Simulation summary

Within r2SCAN+rVV10, rhombohedral graphite (C) (pressurized to 1 GPa) is found to have a cell length a of 2.455 angstrom, a unit-cell parameter c of 9.749 angstrom, a mass density of 2.351 g/cm^3, a mean nearest-neighbor separation of 1.418 angstrom, a minimum first-shell distance around C of 1.418 angstrom and a longest C bond length in the first coordination shell of 1.418 angstrom. When C (fcc) at ambient pressure is measured, the density is 3.515 g/cm³. When C (graphite 3R, R-3m) at ambient pressure is measured, a = 2.46, c = 10.03 Å.
Within HSE12s, GaAl₃S₃Se₃ [R3] is found to have an electron effective mass m* of 0.63 mₑ.
Within DFT-LDA, V₂K₂Br₅Cl [Amm2] (using the Rb₂V₂Br₅Cl cell parameters) is found to have a largest atomic spin magnetic moment of 2.871 μB.
AlGaAu₃Sb₅ [R3m] was studied in r²SCAN, where its mass density equals 7.403 g/cm^3, its mean nearest-neighbor separation equals 2.655 angstrom, its cell length a equals 4.317 angstrom, its unit-cell parameter c equals 54.05 angstrom and its average distance from the Au site to its 4 nearest neighbors equals 2.671 angstrom.
AgP₂ [P2₁/c] was studied in PET-MAD-S 1.6 (machine-learned potential), where its volume per atom equals 19 Å3/atom. When AgP2 (P21/c) is measured, the volume is 18.76 Å³/atom (diffraction).
Within AM05, MoWO₆ [R3m] is found to have an electron effective mass m* of 0.79 mₑ.
tetragonal InAgS₂ (ε_[100] = +2%, uniaxial) was studied in DFT-LDA, where its calculated direct band gap equals 0.213 eV. Experimentally, unstrained InAgS2 (chalcopyrite, I-42d) has a band gap of 1.87 eV (300 K).
Ga₄As₃Sb [I4̄2m] was studied in PBEsol+D3(BJ), where its volume per atom equals 24 Å3/atom.
TaInO₄ [P2₁/c] was studied in GGA-PBEsol, where its volume per atom equals 12 Å3/atom. When TaInO4 (P2/c) is measured, the volume is 11.98 Å³/atom (diffraction).
Within HSE, AgGeSiAs3 [P1] is found to have a DOS near E_F (about ±0.4 eV) of 0.083 states/eV per atom.
CuCOBr [Pmn2₁] was studied in PET-OMAD-S+D3(BJ) (machine-learned potential), where its volume per atom equals 18 Å3/atom.
Within MACE-MPA-0 (machine-learned potential), PtBa₄P [P2/m] is found to have a Voigt–Reuss–Hill shear modulus of 5.28 GPa, a Hill-averaged Young's modulus of 13.47 GPa, a Voigt-Reuss-Hill Poisson ratio ν_VRH of 0.277, a polycrystalline P-wave velocity of 1.972 km s⁻¹, a v_t (polycrystal) of 1.096 km s⁻¹ and a Debye characteristic temperature from elastic data of 99.41 K.
Sn₂CaSb [P4/mmm] ((001) in-plane biaxial strain of -1.5%) was studied in r2SCAN+D3(BJ) (remark: doubtful), where its mean Fermi velocity ⟨v_F⟩ equals 7.830 10⁵ m/s and its E_strain equals 3.771 meV atom⁻¹.
HfAlC2 [P4/mmm] (+2.4% uniaxial strain along [001], other dimensions held) was studied in PET-MAD-S 1.6 (machine-learned potential) (remark: without LO-TO splitting), where its maximum zone-center phonon frequency (no LO-TO splitting) equals 647 cm⁻¹.
Within PET-OMat-S (machine-learned potential), Zn₂BaCs₂Se₃S [Cm] is found to have a volume per atom of 34 Å3/atom.
Al₂GaN₃ [I4/mmm] was studied in r2SCANh, where its calculated band gap equals 4.1 eV. In the lab, Al2GaN3 (alloy, P63mc) shows a band gap of 4.87 eV (film, optical transmittance and reflectance).
Al₂In₂N₃Sb [Pm] was studied in r2SCAN+SOC, where its DOS near E_F (about ±0.2 eV) equals 0.121 states/eV per atom.
Al₂BaGe₂O₈ [P3̄] was studied in r²SCAN (remark: doubtful), where its direction-averaged hole mass m_h (harmonic mean) equals 6.502 mₑ.
Within GGA-PBEsol, Sc₃As₂S [P3̄m1] ((0001) biaxial strain, ε_∥ = +3.6%, ε_⊥ = 0) is found to have a softest optical mode frequency at q = 0 (negative if unstable) of 105.8 cm⁻¹.
Sc₄AsSe₃ [Cmmm] ((001) in-plane biaxial strain of +3%) was studied in vdW-DF2, where its calculated band gap equals 0.0 eV.
Within r²SCAN, AlMo₂WN₄ [P3m1] is found to have a ΔE_f of -0.5 eV atom⁻¹.
CdCu₂GeS₃Te [Cm] was studied in GGA-PBEsol (remark: doubtful: the gap is so narrow that the bands may be crossed or inverted), where its calculated band gap equals 0.1 eV.
Within r²SCAN, CdAg₂GeSe₂Te₂ [C2] (ε_[010] = -1%, uniaxial) is found to have a softest optical mode frequency at q = 0 (negative if unstable) of 28.00 cm⁻¹.
Na₃KC₄N₄ [Fmm2] was studied in r²SCAN (remark: doubtful), where its electron effective mass m* equals 2.17 mₑ.